Calculated properties

Ge2Sb2Se3S2 in #164 was studied in HSE06, where its calculated Eg equals 0.88 eV.
Within HSE06, double perovskite Ba2LuSbO6 is found to have a calculated Eg of 5.41 eV.
Experimentally, GaSe (phase not stated) has a band gap of 2.13 eV (0 K). GaSe in #12 was studied in HSE06, where its calculated Eg equals 2.16 eV.
Within HSE06, LiAlF4 in F-43m is found to have a calculated Eg of 9.26 eV.
Within r2SCAN+rVV10, BiAuBr6 in #2 is found to have a calculated Eg of 0.95 eV.
Within HSE06, Ba2ZrSeS3 in Immm is found to have a calculated Eg of 1.25 eV.
Within DD-RSH-CAM, KNa2BP2 in #139 is found to have a calculated Eg of 3.20 eV.
Within DD-RSH-CAM, LiHCl2 in #31 is found to have a calculated Eg of 9.53 eV.
Within optB86b-vdW, Hg3In2Se6 in #157 is found to have a calculated Eg of 0.00 eV.
K2In3 in #139 was studied in HSE06, where its calculated Eg equals 0.51 eV.
When PbV2O6 (Pnma) is measured, the band gap is 2.6 eV. PbV2O6 in #147 was studied in G0W0 with spin-orbit coupling, where its calculated Eg equals 2.86 eV.
Within r²SCAN, CaBeAs2 in #139 is found to have a calculated Eg of 0.00 eV.
Tl2CdSiSe4 in #121 was studied in HSE06 with spin-orbit coupling, where its calculated Eg equals 1.04 eV.
Within r²SCAN, MoO2Cl2·H2O in Pmn21 is found to have a calculated Eg of 2.71 eV.
Within r²SCAN, RbNbO3 in #12 is found to have a calculated Eg of 3.44 eV.
Within HSE06, Pr4Sc5Rh7O24 in #1 (remark: 4f levels left out) is found to have a calculated Eg of 2.67 eV.
MnAgAs in P4/nmm was studied in HSE06, where its calculated Eg equals 0.89 eV.
As measured, BiSI (Pnma) has a band gap of 1.59 eV. BiSI in #59 was studied in an optimally tuned hybrid with spin-orbit coupling, where its calculated Eg equals 1.55 eV.
Sn3F8 in #14 was studied in HSE06, where its calculated Eg equals 4.50 eV.
VSbO4 in #15 was studied in GW (G₀W₀@r2SCAN), where its calculated Eg equals 3.21 eV.
Within HSE06, BaTlBi in #156 is found to have a calculated Eg of 0.80 eV.
Tl3Cu3Ta2S8 in #5 was studied in HSE06, where its calculated Eg equals 2.74 eV.
Within r2SCAN+rVV10, LaPSe2S2 in Pnnm is found to have a calculated Eg of 1.75 eV.
Within HSE06, NaSrAlWO6 in #216 is found to have a calculated Eg of 4.00 eV.
Within HSE06, CaBe(CO3)2 in #5 is found to have a calculated Eg of 7.59 eV.
Within DD-RSH-CAM with spin-orbit coupling, Cd3SnSe5 in #1 is found to have a calculated Eg of 1.76 eV.
Within HSE06, RbAcZr2O6 in #31 is found to have a calculated Eg of 4.97 eV.
Within r²SCAN, PtZn2 in #123 is found to have a calculated Eg of 0.00 eV.
IrBO3 in #167 was studied in HSE06, where its calculated Eg equals 3.56 eV.
YBiAl2Se6 in #6 was studied in DD-r2SCANH with spin-orbit coupling, where its calculated Eg equals 1.98 eV.
Measurements on Cd0.25Zn0.75S (alloy, P63mc) find a band gap of 3.2 eV (film, optical absorption). Within r²SCAN, CdZn3S4 in #215 is found to have a calculated Eg of 2.30 eV.
Mg7Bi in #164 was studied in r²SCAN, where its calculated Eg equals 0.00 eV.